Simulation summary

[r2SCAN] monoclinic Ti₃NiGe₂Si₂ in Pm, no. 6, titanium-site vanadium (6-fold site), 1 in 12: lattice constant a = 4.910 Å, lattice constant b = 3.613 Å, lattice constant c = 6.797 Å, mean distance from the doped site to its 6 nearest neighbours = 2.498 Å, change in volume per atom = -0.983 %
[r2SCAN] rhombohedral BaPtAl₂ in R3m, no. 160, point defect Vac(Ba) (q = 0), 32-atom cell: density of states within about 0.4 eV of the Fermi level = 0.533 states/eV per atom
[HSE06] RbAlSbH in R3m, (11-20) surface, 13.1 Å film: surface energy = 0.38 J/m²
[BEEF-vdW] orthorhombic germanium dioxide (GeO₂) in Pna2₁, no. 33, (010) face, 10.8 Å film: computed smallest direct gap = 2.365 eV [experimental value: bulk GeO2 (rutile, P42/mnm): band gap 4.6 eV (single crystal, spectroscopic ellipsometry)]
[r2SCAN+SOC] trigonal Ir₂In₃(0001) in P3̄m1, no. 164, 22.0 Å film: computed band gap = 0.00 eV
[HSE12s] Sr2Mg6Zn3 in P-62m, (10-10) surface, 7.4 Å film: density of states within about 0.2 eV of the Fermi level = 0.737 states/eV per atom
[r2SCAN] hexagonal TaNiGa in P6̄m2, no. 187: lattice constant a = 4.129 Å, lattice constant c = 2.869 Å, density = 12.12 g/cm³, mean distance to the nearest neighbour = 2.517 Å, shortest distance between two atoms = 2.384 Å
[PBEsol] orthorhombic Fe₄Co₄PtNi(010) in Amm2, no. 38, 3.6 Å film: net moment = 2.01 μB per atom
[r2SCAN] orthorhombic ScIn₂N₃ in Immm, no. 71: energy of formation = -0.64 eV per atom
[HSE06] orthorhombic Hf₃Ti₂C₂N₃(010) in Imm2, no. 44, 8.9 Å film: work function = 2.63 eV
[Stillinger-Weber (force field)] monoclinic Zn₃HgS₂Se₂ in C2, no. 5: shear modulus (Hill average) = 30.72 GPa, Young's modulus (Hill average) = 81.31 GPa, highest zone-centre vibration of the computed cell = 438.6 cm⁻¹, energy of mixing from Hg2SSe and Zn2SSe in the I-42d structure = 9.817 meV/atom, Poisson's ratio (Hill average) = 0.324, longitudinal speed of sound in a polycrystal = 4.558 km/s
[r2SCAN+rVV10] CeNi2Si2 in I4/mmm, neutral Ce-on-Ni antisite, 25-atom cell: density of states within about 0.4 eV of the Fermi level = 1.173 states/eV per atom
[TASK] tetragonal PuPd₂Si₂(100) in I4/mmm, no. 139, 4.0 Å film (remark: not the ground state): work function = 3.81 eV
[LDA] Ti2Pt2Cu2InAl in P-4m2, W substituting for Ti (14-fold site), 1 in 8: density of states within about 0.4 eV of the Fermi level = 0.422 states/eV per atom
[GAM] orthorhombic Fe₃B₄(010) in Immm, no. 71, 7.4 Å film (remark: doubtful: it includes the strain energy of another functional's geometry): surface energy = 3.39 J/m²
[PET-OMat-S+D3(BJ) (machine-learned potential)] BaSrHgBi2 in Cmc21: shear modulus (Hill average) = 15.35 GPa, Young's modulus (Hill average) = 39.11 GPa, highest zone-centre vibration of the computed cell = 141.4 cm⁻¹, Poisson's ratio (Hill average) = 0.274, longitudinal speed of sound in a polycrystal = 2.516 km/s, transverse speed of sound in a polycrystal = 1.404 km/s
[v2-sregTM] tetragonal Sc₅Sb₄S(110) in I4/mmm, no. 139, 11.4 Å film: density of states within about 0.2 eV of the Fermi level = 0.268 states/eV per atom
[LDA] tetragonal CsKTaBr₄I₂ in I4̄m2, no. 119: density of states within about 0.4 eV of the Fermi level = 0.648 states/eV per atom
[PBEsol] KGeNO in Pca21, (100) surface, 8.6 Å film: electron affinity = 2.51 eV
[PET-MAD-S 1.6 (machine-learned potential)] Hf4GePN2 in P-6m2: shear modulus (Hill average) = 122.7 GPa, Young's modulus (Hill average) = 301.0 GPa, elastic constant C11 = 301.9 GPa, elastic constant C12 = 116.3 GPa, elastic constant C13 = 113.5 GPa, elastic constant C33 = 365.8 GPa
[HSE06] Ca6Pd5Ag, (010) film, about 15 Å thick ({110} on the underlying cubic axes), with La for the outermost Ca: work function = 2.71 eV
[SCAN+rVV10] monoclinic Al₂Se₅ in C2/m, no. 12, point defect Vac(Al) (q = 0), 42-atom cell, Se-rich (remark: doubtful: it includes the strain energy of another functional's geometry): defect formation energy = 2.20 eV
[MACE-MPA-0 (machine-learned potential)] trigonal Pd₂Cu₇ in P3̄1m, no. 162: bulk modulus = 144 GPa
[OFR2] trigonal Zr₃Ti₂NbN₆ in P3m1, no. 156 (remark: doubtful: it includes the strain energy of another functional's geometry): energy of formation = -1.82 eV per atom